DFT results

We ran HSE on magnesium sulfide (MgS2) (Pa-3, no. 205) (temperature: 300) and found that its HSE06 κph(300 K) along the crystallographic c axis from the Peierls–Boltzmann equation is 10.91 W/m-K. We ran HSE on aluminium nitride (AlN) (temperature: 300) and found that its HSE06 κph(300 K) along the crystallographic c axis from the Peierls–Boltzmann equation is 311.98 W/m-K. Measurements on it find a thermal conductivity of 180 W/(m K) (wurtzite, ceramic). We ran HSE on Li2CaO2 (P-3m1) (temperature: 300) and found that its HSE06 κph(300 K) along the crystallographic c axis from the Peierls–Boltzmann equation is 7.81 W/m-K. We ran HSE on radium tin fluoride (RaSnF6) (R-3, no. 148) (temperature: 300) and found that its HSE06 κph(300 K) along the crystallographic c axis from the Peierls–Boltzmann equation is 1.19 W/m-K. When NaLiBaGaAlO2N2 (P2/m, no. 10) (temperature: 300) is calculated with HSE, the HSE06 κph(300 K) along the crystallographic c axis from the Peierls–Boltzmann equation is 3.89 W/m-K. We ran HSE on yttrium oxytelluride (Y2O2Te) (P-3m1, no. 164) (temperature: 300) and found that its HSE06 κph(300 K) along the crystallographic c axis from the Peierls–Boltzmann equation is 9.35 W/m-K. When cadmium gold tin sulfide (CdAu2SnS4) (Pmma, no. 51) (temperature: 300) is calculated with HSE, the HSE06 κph(300 K) along the crystallographic c axis from the Peierls–Boltzmann equation is 2.30 W/m-K. When Li6TaTe4I3 (R3, no. 146) (temperature: 300) is calculated with HSE, the HSE06 κph(300 K) along the crystallographic c axis from the Peierls–Boltzmann equation is 1.21 W/m-K. When BaAs2O6 (P6_3/mcm, no. 193) (temperature: 300) is calculated with HSE, the HSE06 κph(300 K) along the crystallographic c axis from the Peierls–Boltzmann equation is 6.25 W/m-K. When GeSi2N2 (Cmc21) (temperature: 300) is calculated with HSE, the HSE06 κph(300 K) along the crystallographic c axis from the Peierls–Boltzmann equation is 63.28 W/m-K and the κL enhancement of the isotopically pure crystal over natural abundance at 300 K in HSE06 is 8.9 %. When 1T-SnSe2 (P-3m1) (temperature: 300) is calculated with HSE06+D3, the HSE06 κph(300 K) along the crystallographic c axis from the Peierls–Boltzmann equation is 2.10 W/m-K. When it is measured, the thermal conductivity is 0.9 W/(m K) (single crystal, along c, 300 K, laser flash). We ran HSE on Be3PdTe4 (P42/mmc) (temperature: 300) and found that its HSE06 κph(300 K) along the crystallographic c axis from the Peierls–Boltzmann equation is 9.48 W/m-K. We ran HSE on Cs6Cu2Si2Te7Se (Cm, no. 8) (temperature: 300) and found that its HSE06 κph(300 K) along the crystallographic c axis from the Peierls–Boltzmann equation is 0.35 W/m-K. We ran HSE on aluminum hafnium titanium oxide (Al2HfTi2O9) (R-3c, no. 167) (temperature: 300) and found that its HSE06 κph(300 K) along the crystallographic c axis from the Peierls–Boltzmann equation is 6.57 W/m-K. We ran HSE on lanthanum platinum antimonide (LaPtSb) (F-43m, no. 216) (temperature: 300) and found that its HSE06 κph(300 K) along the crystallographic c axis from the Peierls–Boltzmann equation is 1.23 W/m-K. We ran HSE on lanthanum(III) selenite (La2(SeO3)3) (P-1, no. 2) (temperature: 300) and found that its HSE06 κph(300 K) along the crystallographic c axis from the Peierls–Boltzmann equation is 1.13 W/m-K.